Calculated properties

| crystal | symmetry | case | experiment | functional | remark | result |
|---|---|---|---|---|---|---|
| ZrHgS2 | R-3m | (11-20) surface, 3.6 Å film | - | GW (G₀W₀@r2SCAN) | - | calculated band gap 4.30 eV |
| Zr3Ni4Bi2Sb2 | #42 | neutral bismuth-on-zirconium antisite defect (Bi(Zr)) (site 1 of 2), 33-atom supercell | - | r2SCAN | - | calculated largest gap near E_F 0.486 eV; calculated highest occupied to lowest unoccupied eigenvalue gap 0.000 eV |
| AgNbSeS2 | #36 | - | - | PET-OMAD-S (machine-learned potential) | - | isotropic shear modulus μ (Hill approximation) 30.79 GPa; E_Hill 82.63 GPa; highest zone-center phonon frequency of the computed cell 353.9 cm-1; formation energy referenced to the Cmcm phases of AgNbSe3 and AgNbS3 -3.029 meV atom⁻¹; ν_H 0.342; longitudinal wave speed c_L in a polycrystal 4.550 km s⁻¹ |
| ZrPd2Sn | #225 | - | a = 6.561 Å (cubic MnCu2Al-type full Heusler, 300 K, powder XRD) | r2SCAN | - | lattice parameter a 6.593 Å; D_calc 9.799 g/cc; average nearest-neighbor distance 2.855 Å; Pd–neighbour distance averaged over the 8 closest atoms 2.855 Å |
| Ti2GeN | #194 | - | - | HSE06 | - | E_form -1.27 eV/atom |
| ordered SnSe1.5Te0.5 | #6 | nanosheet, 1 monolayer | - | optB88-vdW | doubtful | valence band maximum below the vacuum level 5.74 eV |
| CaMgAu4In2 | #166 | - | - | r2SCAN | - | D(E) averaged from about 0.2 eV below to about 0.2 eV above E_F 0.295 states/eV per atom |
| (110)-oriented TiNb2CN2 surface | #139 | slab thickness = 8.7 Å | - | EV93 | - | D(E) averaged from about 0.2 eV below to about 0.2 eV above E_F 0.418 states/eV per atom |
| (010)-oriented La3NTeSe surface | #11 | slab thickness = 6.3 Å | - | SCAN+rVV10 | doubtful: it includes the strain energy of another functional's geometry | specific surface energy 0.95 J/m² |
| BaLa2Co | R3m | - | - | PBEsol | - | average volume per atom 34.6 A^3/atom |
| SrNbO3 | #167 | - | - | BEEF-vdW | doubtful: it includes the strain energy of another functional's geometry | E_form -2.90 eV/atom |
| rhombohedral MoAl5 | #167 | bismuth dopant on an aluminum site (next to 10 Al and 2 Mo), 10% Bi | - | r2SCAN | - | D(E) averaged from about 0.4 eV below to about 0.4 eV above E_F 0.392 states/eV per atom |
| ScZn2Ga | #123 | neutral vacancy on the gallium sublattice (V(Ga)), 32-atom supercell | - | HSE06 | - | D(E) averaged from about 0.4 eV below to about 0.4 eV above E_F 0.436 states/eV per atom |
| Sr4GeTeI2 | #10 | neutral tellurium-on-strontium antisite defect (Te(Sr)) (next to 2 Ge, 3 I and 1 Te), 32-atom supercell | - | r2SCAN | - | mean outward displacement of first-shell atoms from the defect site 0.160 Å; maximum host-atom displacement 0.347 Å |
| YSc3In2N6 | #156 | substitutional oxygen on the nitrogen site (O(N)) (site 1 of 6), substitution level 1/24 | - | r2SCAN | - | lattice parameter a 3.272 Å; unit-cell parameter c 15.94 Å; average distance from the dopant site to its 6 nearest neighbors 2.347 Å; atomic volume change ΔΩ/Ω_0 -0.116 % |
| Au3Sn2Sb | - | (110) slab, thickness ≈ 13 Å, indices referred to the ordered cell, Ge substituted for the outermost Sn | - | MS-B86bl | doubtful | D(E) averaged from about 0.2 eV below to about 0.2 eV above E_F 0.402 states/eV per atom |
| Sr3AuSn3 | #2 | neutral interstitial helium (He(i)), 28-atom supercell, referenced to the pure elements | - | r2SCAN | - | formation enthalpy 0.64 eV |
| Sc5Pd4Zn | P4/mmm | - | - | PET-MAD-S 1.6 (machine-learned potential) | - | isotropic shear modulus μ (Hill approximation) 37.91 GPa; E_Hill 100.1 GPa; elastic tensor component C11 136.9 GPa; elastic tensor component C12 71.13 GPa; elastic tensor component C13 72.36 GPa; elastic tensor component C33 131.0 GPa |
| Ti2Sn | Cmcm | (001) surface, 11.1 Å film | - | r2SCAN | - | WF 4.19 eV |
| LaAgSb | #194 | substitutional silicon on the antimony site (Si(Sb)), substitution level 1/12 | - | r2SCAN | - | lattice parameter a 4.691 Å; unit-cell parameter c 17.04 Å; average distance from the dopant site to its 3 nearest neighbors 2.603 Å; atomic volume change ΔΩ/Ω_0 -1.111 % |
| AuSn2Bi | #160 | - | - | PBEsol | - | average volume per atom 26.7 A^3/atom |
| (111)-oriented TaH2 surface | #225 | slab thickness = 15.6 Å | - | TM | - | calculated band gap 0.00 eV |
| Sr2CdO3 | #44 | substitutional zinc on the cadmium site (Zn(Cd)), substitution level 1/5 | - | r2SCAN | doubtful: it includes the strain energy of another functional's geometry | substitution energy -0.22 eV |
| TaPd | P4/mmm | (110) surface, 11.8 Å film | - | mBEEF | - | D(E) averaged from about 0.2 eV below to about 0.2 eV above E_F 0.872 states/eV per atom |